First-principles data

Crystal & Symmetry & Case & Method & Remark & Result & expt. \\
\hline
BaSrH3Br & C2/m, #12 & - & r2SCAN & doubtful & mean electron effective mass 0.54 m_e & - \\
ordered Cd0.2Zn0.8Se & R3m, #160 & -1.5% biaxial strain in the (0001) plane & HSE06 & - & calculated smallest direct gap 1.865 eV; energy relative to the unstrained cell 4.007 meV/atom; mean in-plane stress, positive in tension -1.797 GPa & Cd0.2Zn0.8Se (alloy, zincblende, F-43m): band gap 2.37 eV (film, 300 K, spectroscopic ellipsometry) \\
cubic boron nitride & - & -1% uniaxial strain along [111] & PET-OMat-S+D3(BJ) (machine-learned potential) & - & energy relative to the unstrained cell 1.962 meV/atom; uniaxial stress, positive in tension -10.24 GPa & - \\
ScAl2N3 & I-4m2 & - & rSCAN & - & calculated band gap 2.86 eV & - \\
RuPSe & P21/c, #14 & at 12 GPa & PET-MAD-S 1.6 (machine-learned potential) & without LO-TO splitting & highest zone-center phonon frequency 405 cm-1 & - \\
ordered Rh2Ga0.5Al0.5Sn & Pmmm, #47 & on the lattice of Co4GaAlSn2 & BLYP & - & calculated band gap 0.00 eV & - \\
ordered In0.5Ga0.5P0.5Sb0.5 & Pmm2, #25 & - & PBEsol & without LO-TO splitting & highest zone-center phonon frequency 309 cm-1 & - \\
LaZnAuAg intermetallic & R3m, #160 & - & HSE06 & - & formation energy -0.43 eV/atom & - \\
RuAl2 & Fddd & at 3 GPa & r2SCAN & - & lattice constant a 4.682 Å; lattice constant b 7.931 Å; lattice constant c 8.743 Å; density 6.343 g/cm³; mean distance to the nearest neighbour 2.558 Å; mean distance from the Al site to its 10 nearest neighbours 2.633 Å & RuAl2 (orthorhombic TiSi2 type, Fddd): a = 8.011, b = 4.716, c = 8.788 Å (ceramic, powder XRD, on the paper's own axes); RuAl2 (Fddd) at ambient pressure: density 6.206 g/cm³ (X-ray) \\
ordered Sc0.5Al0.5N & P3m1, #156 & at 7.5 GPa & GW (G₀W₀@HSE06) & - & calculated band gap 4.99 eV & - \\
ScCo2Sn intermetallic & Fm-3m, #225 & - & PET-OMat-S (machine-learned potential) & - & volume 15.0 Å³/atom & volume 14.81 Å³/atom (diffraction) \\
Be4MgSe4Te & Imm2, #44 & - & PBEsol & - & formation energy -0.73 eV/atom & - \\
SnCd4Se5 & I-4 & +3% biaxial strain in the (001) plane & B3LYP & - & calculated smallest direct gap 2.472 eV & - \\
NbAl5 intermetallic & R-3c, #167 & - & r2SCAN & - & density of states within about 0.4 eV of the Fermi level 0.293 states/eV per atom & - \\
Au2AgZn intermetallic & P4/mmm, #123 & - & r2SCAN & - & resistivity times mean free path, ρλ (in the basal plane) 8.295 10⁻¹⁶ Ω m²; resistivity times mean free path, ρλ (along c) 11.14 10⁻¹⁶ Ω m² & - \\
Sr2IrCd intermetallic & Cm, #8 & - & MACE-MPA-0 (machine-learned potential) & without LO-TO splitting & highest zone-center phonon frequency 167 cm-1 & - \\